DFT results

At the PBEsol level, cubic RhSbSe (space group P213, #198) shows a mean atomic volume of 19.5 Å^3/atom.
At the HSE12 level, tetragonal ZrCo2Sb2 (space group I4/mmm, #139) (remark: doubtful: it relaxed to a cell whose proportions differ from the given one's by over 8%) shows a mean atomic volume of 18.5 Å^3/atom.
According to LDA, Mg2AsP7 (space group P1) (+1% biaxial strain in the (001) plane) has a mean atomic volume of 19.8 Å^3/atom.
According to PET-OMAD-S (machine-learned potential), In4AlAs2Sb3 (space group Imm2) has a mean atomic volume of 30.8 Å^3/atom.
According to GFN1-xTB (tight binding), In2Al3P5 (space group I-4m2) (at 1 GPa) has a mean atomic volume of 23.0 Å^3/atom.
According to MACE-MPA-0 (machine-learned potential), rhombohedral CaZn3SeTe3 (space group R3m, #160) (+0.8% (0001) biaxial strain) has a mean atomic volume of 31.8 Å^3/atom.
At the HSE06 level, tetragonal Ta2NbMo3 (space group P4/mmm, #123) shows a mean atomic volume of 16.5 Å^3/atom.
According to r2SCAN+D3(BJ), Bi3AsSe6 (space group R3m) has a mean atomic volume of 27.4 Å^3/atom.
Experimentally, unstrained Cu2HgSnSe4 (I-42m) has a volume of 24.25 Å³/atom (diffraction). According to PBEsol, stannite Cu2HgSnSe4 ([110] axis strained uniaxially by +1%) has a mean atomic volume of 24.2 Å^3/atom.
At the SCAN+rVV10 level, rhombohedral CsKScInCl6 (space group R3, #146) shows a mean atomic volume of 30.8 Å^3/atom.
According to LDA, cubic TaNiCuZn (space group F-43m, #216) has a mean atomic volume of 12.6 Å^3/atom.
According to SOGGA11, HfRh2Zn (space group Immm) has a mean atomic volume of 15.6 Å^3/atom.
At the HSE06 level, Co2PdAl3 (space group P4/mmm) shows a mean atomic volume of 12.2 Å^3/atom.
At the MACE-MPA-0 (machine-learned potential) level, trigonal Zr3Nb2MoN6 (space group P3m1, #156) shows a mean atomic volume of 11.4 Å^3/atom.
According to SOGGA, cubic Ca2PdAu (space group Fm-3m, #225) (+0.5% (110) biaxial strain) has a mean atomic volume of 21.8 Å^3/atom.
According to PBEsol, tetragonal RbIF (space group I4/mmm, #139) has a mean atomic volume of 29.7 Å^3/atom.